formula  space group  system  experimental value  method  result
monoclinic hafnium(IV) nitride  P2_1/m  -  Hf3N4 (I-43d): bulk modulus = 227 GPa (powder, compression measurements)  r²SCAN  bulk modulus 165 GPa
cubic Ni3Zr3Sb4  I-43d  (110) slab  -  RPBE  carbon adsorption energy calculated with the RPBE functional 2.18 eV
orthorhombic Co5Fe2Si  Pbam  -  -  r²SCAN  total magnetic moment per atom 1.65 μB/atom
Ga4Si3P3N13  P-43n  -  -  r²SCAN  theoretical density 4.10 g/cm^3; formation energy ΔE_cp relative to the most competing phases -26 meV atom⁻¹; cohesive energy of the solid 5.02 eV/atom
tetragonal ReTa4C4  I4/m  -  -  r²SCAN  G 188 GPa; Young's modulus (Y) 467 GPa
MgSb2O6  P-31m  (0001) surface  -  r²SCAN  γ_surf 0.76 J/m^2
La6Rh5  P-31c  -  -  r²SCAN  theoretical density 7.54 g/cm^3; formation energy ΔE_cp relative to the most competing phases 12 meV atom⁻¹; cohesive energy of the solid 5.37 eV/atom; density of states at the Fermi energy 0.52 per eV per atom
SrNdGaO4  I4mm  -  -  r²SCAN  theoretical density 6.68 g/cm^3